Computed values

We ran r2SCAN+rVV10 on AsTe3 in R-3 and found that its atomic volume is 28.8 Å³ per atom.
When GaO(OH) in R3m is calculated with r2SCAN+rVV10, the atomic volume is 8.7 Å³ per atom. In the lab, GaO(OH) (Pnma) shows a volume of 8.22 Å³/atom (293 K, diffraction).